Computed values

Ca₄TeSF₄ (C2/m, No. 12) was studied in DFT (PBEsol), where its lowest q = 0 optical phonon frequency ν_opt (minus sign if imaginary) equals 56.09 cm⁻¹, its average ε∞ equals 3.803 and its mean long-wavelength refractive index equals 1.950.
Within DFT (PBEsol), Al₂B₃P₄Sb (R3m, No. 160) is found to have a lowest q = 0 optical phonon frequency ν_opt (minus sign if imaginary) of 72.74 cm⁻¹.
Within AM05, alpha-titanium (P6₃/mmc, No. 194) (-2.4% biaxial strain in the (10-10) plane) is found to have a lowest q = 0 optical phonon frequency ν_opt (minus sign if imaginary) of 125.4 cm⁻¹.
Within DFT (PBEsol), magnesite (MgCO3) (R-3c) (-3% uniaxial strain along [1-100]) is found to have a lowest q = 0 optical phonon frequency ν_opt (minus sign if imaginary) of 208.1 cm⁻¹, a directionally averaged lattice thermal conductivity κL at 300 K of 16.12 W/(m K), a κL perpendicular to c at 300 K of 16.29 W/(m K), a c-axis phonon thermal conductivity κph at T = 300 K of 15.78 W/(m K) and a κl,avg (300 K, no isotope scattering) of 16.42 W/(m K). As measured, MgCO3 (R-3c) has a thermal conductivity of 7.95 W/(m K) (polycrystal, 99% dense, 308 K, measured on a machined disk). As measured, unstrained MgCO3 (magnesite, R-3c) has a thermal conductivity of 5.84 W/(m K) (293 K) and a thermal conductivity of 5.82 W/(m K) (298 K, natural).